AlGa3N4 in R3m, no. 160 was studied in DFT-HSE06, where its lowest zone-center optical phonon frequency (negative if imaginary) equals 108.6 1/cm.

Within PET-MAD-S 1.6 (machine-learned potential), Ba2Zn2SiSn in P-6m2, no. 187 is found to have an elastic constant C44 of 26.91 GPa, a Poisson's ratio (Voigt–Reuss–Hill average) of 0.240, a longitudinal wave velocity of the polycrystalline aggregate of 3.958 km s⁻¹, a polycrystalline transverse sound velocity of 2.315 km s⁻¹ and a Debye temperature from elastic wave velocities of 247.9 K.

Within PET-OMat-S (machine-learned potential), CuPt3Mo4 in Cmm2, no. 35 is found to have a ΔHf of -0.20 eV/atom.

A15 GaMo3 was studied in DFT-r2SCAN, where its ΔHf equals -0.19 eV/atom. Experiment gives GaMo3 (Pm-3n) a formation enthalpy of -66.4 kJ/mol (powder, high-temperature direct synthesis calorimetry).

Within r2SCANh, YKSe2 in R3m, no. 160 is found to have a calculated min. direct gap of 3.847 eV.

Within rVV10, FeMnS2 in P-4m2, no. 115 (remark: doubtful) is found to have a magnetic moment per atom of 0.24 μB per atom.

ZnAuPd in I4mm, no. 107 (under biaxial strain of +0.75% in the (001) plane) was studied in HSE12s, where its calculated bandgap equals 0.00 eV.

Cd3BeS2Te2 in R3m was studied in PET-OMAD-S (machine-learned potential), where its atomic volume equals 26.2 Å³ per atom.

Within DFT (LDA), VAg3S3Se in R3m, no. 160 is found to have an orientationally averaged effective hole mass (harmonic average) of 0.611 mₑ.

Within DFT-HSE06, Al3GaN3P in Amm2, no. 38 (-1% strain applied along the [010] axis) is found to have a calculated bandgap of 0.43 eV.

Within DFT (LDA), AuSiAs in R3m, no. 160 (remark: doubtful: it includes the strain energy of another functional's geometry) is found to have a ΔHf of 0.02 eV/atom.

NiIr2Si6 in P-3m1, no. 164 was studied in rSCAN, where its ΔHf equals -0.46 eV/atom.